{"formula": "Ca3Fe2O5F2", "sg": "No. 139", "xc": "DFT (r2SCAN)", "total magnetic moment per atom [μ_B/atom]": 0.77}
{"formula": "Pb2Zn3Se3Te2", "sg": "No. 160", "case": "at a pressure of 1 GPa", "xc": "DFT (PBEsol)", "electron effective mass m* [m₀]": 0.55}
{"formula": "AgCu2In5", "sg": "Cm", "case": "-1.6% biaxial strain in the (001) plane", "xc": "DFT (r2SCAN)", "a [Å]": 9.244, "lattice parameter b [Å]": 3.111, "c-axis lattice parameter [Å]": 11.69, "mass per unit volume [g cm⁻³]": 8.145, "average distance from each atom to its closest neighbor [Å]": 2.802, "distance from silver to the closest atom in its first coordination shell [Å]": 2.814}
{"formula": "Li2CaNb2O7", "sg": "No. 139", "xc": "SevenNet-0 (machine-learned potential)", "elastic tensor component C44 [GPa]": 58.01, "ν_VRH": 0.241, "longitudinal sound speed in the polycrystalline material [km/s]": 6.750, "transverse elastic wave velocity in the polycrystal [km/s]": 3.941, "Debye characteristic temperature from elastic data [K]": 564.7}
{"formula": "CuInSbSe4", "sg": "Imma", "xc": "DFT (r2SCAN)", "Debye characteristic temperature from elastic data [K]": 224.6}
{"formula": "ordered BiYTe1.5S1.5", "sg": "No. 6", "xc": "r2SCAN+D3(BJ)", "electron effective mass m* [m₀]": 0.42}
{"formula": "ordered Al2Sn0.5Si0.5S", "sg": "No. 82", "xc": "PET-OMat-S (machine-learned potential)", "bulk modulus B [GPa]": 56}
{"formula": "ZnSe", "sg": "No. 87", "experiment": "ZnSe (F-43m): volume 22.55 Å³/atom (diffraction)", "xc": "DFT (r2SCAN)", "atomic volume [Å³/atom]": 27.0}
{"formula": "Rh7Ag", "sg": "Fm-3m", "xc": "DFT (LDA)", "density of states within about 0.2 eV of the Fermi energy [states/eV per atom]": 1.537, "G_Hill [GPa]": 138.4, "VRH Young's modulus [GPa]": 358.2, "elastic tensor component C11 [GPa]": 414.0, "elastic tensor component C12 [GPa]": 228.8, "elastic tensor component C44 [GPa]": 181.1}
{"formula": "AgC4P3", "sg": "No. 46", "xc": "r2SCAN+D3(BJ)", "mass per unit volume [g cm⁻³]": 2.587, "average distance from each atom to its closest neighbor [Å]": 1.590, "a [Å]": 8.253, "lattice parameter b [Å]": 11.45, "c-axis lattice parameter [Å]": 6.762, "average distance from the P site to its first coordination shell [Å]": 1.567}
{"formula": "AlB4Sb3As2", "sg": "No. 160", "case": "under uniaxial strain of +1.5% in the [11-20] direction", "xc": "DFT (PBEsol)", "atomic volume [Å³/atom]": 17.9}
{"formula": "C14H8AuP6O2", "sg": "No. 2", "case": "at a pressure of 3 GPa", "xc": "TM", "density of states within about 0.4 eV of the Fermi energy [states/eV per atom]": 0.090}